Computed values

Ga₂Al₅As₇ (space group R3m), neutral As monovacancy (VAs) (site 2 of 7), 42-atom cell, chemical potentials of the pure elements / vdW-DF3-opt1 (remark: doubtful: it includes the strain energy of another functional's geometry) / E_form 3.05 eV
ordered Ga₀.₇₅Al₀.₂₅Sb (space group C222₁) / HSE / theoretical largest spacing between adjacent energy levels near the Fermi level 1.022 eV / theoretical gap between the highest occupied and lowest unoccupied levels 1.022 eV
BaPt₂In (space group P6₃/mmc), (101̄0) surface, slab thickness = 12.0 Å / r²SCAN / density of states N(E) averaged over approximately E_F ± 0.2 eV 0.523 states/eV per atom
MgBi₂O₆ (space group P4₂/mnm), substitutional Re impurity at the Bi site (ReBi), on 1 of 8 sublattice sites / M06-SX / theoretical largest spacing between adjacent energy levels near the Fermi level 0.355 eV / theoretical gap between the highest occupied and lowest unoccupied levels 0.000 eV [observed: undoped MgBi2O6 (trirutile, P42/mnm): band gap 1.66 eV (powder, UV-Vis diffuse reflectance)]
Li2BaSrSb2 (space group P-3m1), (11-20) surface, 9.7 Å film / r²SCAN / valence band maximum below the vacuum level 3.47 eV
ErCoGa₅ (space group P4/mmm), neutral Ga monovacancy (VGa) (12-fold site), 28-atom cell, chemical potentials of the pure elements / GGA-PBEsol / E_form 1.58 eV
2H-SiC (space group P6₃mc), substitutional Ir impurity at the Si site (IrSi), dopant: Ir, 2.78% / r²SCAN / theoretical gap between the highest occupied and lowest unoccupied levels 0.000 eV
Rh₃Ga₂Al₂ (space group R3̄m), (0001) surface, slab thickness = 6.7 Å / r²SCAN / mean nearest-neighbour (NN) spacing 2.533 Å / separation of the film's two opposite outermost atomic planes 5.099 Å / shortest interatomic contact 2.520 Å
NbRuRhAl (space group P4mm) / rVV10 / density of states N(E) averaged over approximately E_F ± 0.2 eV 0.646 states/eV per atom / mean Fermi speed 4.065 10⁵ m/s
GaAs (space group P4₂/mnm), (100) surface, slab thickness = 6.9 Å / SCAN+rVV10 / theoretical direct gap E_g,dir 1.159 eV [observed: bulk GaAs (zincblende, F-43m): band gap 1.4 eV]
Cu₃SbSe₄ (space group P4̄3m), substitutional I impurity at the Se site (ISe), on 1 of 16 sublattice sites / GGA-PBEsol / density of states N(E) averaged over approximately E_F ± 0.4 eV 0.442 states/eV per atom
MgAg2SiTe4 (space group I-42m) / LDA / theoretical largest spacing between adjacent energy levels near the Fermi level 0.496 eV / theoretical gap between the highest occupied and lowest unoccupied levels 0.496 eV
Fe₃Co₄, slab cut parallel to the (001) plane, t_film ≈ 10 Å, surface ∥ parent {100}_cubic, outermost Co → Pd / GGA-PBEsol / theoretical bandgap 0.00 eV
Rh₃CoNi₃Al₇ (space group P1), neutral antisite Ni on the Al sublattice (NiAl) (site 4 of 7), 28-atom simulation cell / r²SCAN / density of states N(E) averaged over approximately E_F ± 0.4 eV 0.519 states/eV per atom
ZnPbF6 (space group R-3), (10-10) surface, 7.6 Å film / LDA / electron affinity χ 8.18 eV
K2CdGeO4 (space group I-4), Pb substituting for Ge, 1 in 4 / GGA-PBEsol / theoretical largest spacing between adjacent energy levels near the Fermi level 1.754 eV / theoretical gap between the highest occupied and lowest unoccupied levels 1.754 eV
Ba₄Mg₃Ag (space group P4/mmm), substitutional Pb impurity at the Mg site (PbMg) (14-fold site), on 1 of 12 sublattice sites / LDA (remark: doubtful: it includes the strain energy of another functional's geometry) / ΔE_sub -1.44 eV
Hf₂Co₂Au (space group P4/mbm), (100) surface, slab thickness = 3.5 Å / HSE03 / vacuum work function 4.15 eV
ordered MgAs₁.₇₅P₀.₂₅ (space group P1) / GGA-PBEsol / isotropic aggregate V_P 4.483 km/s / transverse wave speed c_T in a polycrystalline solid 2.214 km/s / Debye characteristic temperature from elastic data 248.7 K
MgB2S4 (space group I4/m), neutral Mg vacancy, 56-atom cell / r2SCAN+D3(BJ)-ATM (remark: doubtful) / cell spin magnetic moment 0.500 Bohr magnetons / highest spin moment of any atom 0.056 Bohr magnetons
Sn₂WMo₂S₁₀ (space group Cm), ultrathin sheet, 2-layer / r2SCAN+D3(BJ) / energy of cleavage 0.40 J m⁻²
YAg₅ (space group F4̄3m), substitutional Zn impurity at the Ag site (ZnAg) (6-fold site), on 1 of 20 sublattice sites / r2SCAN+SOC / density of states N(E) averaged over approximately E_F ± 0.4 eV 0.457 states/eV per atom
lithium niobate-type MgTiO₃, substitutional Ta impurity at the Ti site (TaTi), on 1 of 8 sublattice sites / LAK / cell spin magnetic moment 1 Bohr magnetons / highest spin moment of any atom 0.189 Bohr magnetons
YZrAs (space group P4/nmm) / vdW-DF-cx / density of states N(E) averaged over approximately E_F ± 0.2 eV 0.929 states/eV per atom
Pb₃SnS₄ (space group P2₁/m), substitutional Li impurity at the Pb site (LiPb) (site 2 of 3), on 1 of 12 sublattice sites / rev-vdW-DF2 (remark: doubtful) / ΔE_sub -0.50 eV
BaSc₂As₂ (space group I4/mmm), (101) surface, slab thickness = 12.5 Å / vdW-DF-cx / vacuum work function 2.85 eV
Ca₂Ir₄ZnP₃ (space group P4̄m2), neutral P monovacancy (VP) (5-fold site), 30-atom simulation cell / r2SCAN+D3(BJ) / density of states N(E) averaged over approximately E_F ± 0.4 eV 0.321 states/eV per atom
TaNb₂Mo₃ (space group Amm2), (010) surface, slab thickness = 8.0 Å / HSE / density of states N(E) averaged over approximately E_F ± 0.2 eV 0.722 states/eV per atom
monoclinic NaSbS₂, (001) surface, slab thickness = 8.5 Å / HSEsol / electron affinity χ 3.81 eV
Mo2Rh2Pt5 (space group C2/m), (100) surface, 12.4 Å film / r2SCAN+SOC / theoretical bandgap 0.00 eV
BiSb₂GaTe₆ (space group Cm) / PBEsol+D3(BJ) (remark: doubtful: it includes the strain energy of another functional's geometry) / formation enthalpy -0.09 eV atom⁻¹
AuO (space group C2/c), neutral Au monovacancy (VAu) (next to 4 O), O-rich environment, 32 atoms per supercell / HSE (remark: doubtful: it includes the strain energy of another functional's geometry) / E_form 2.46 eV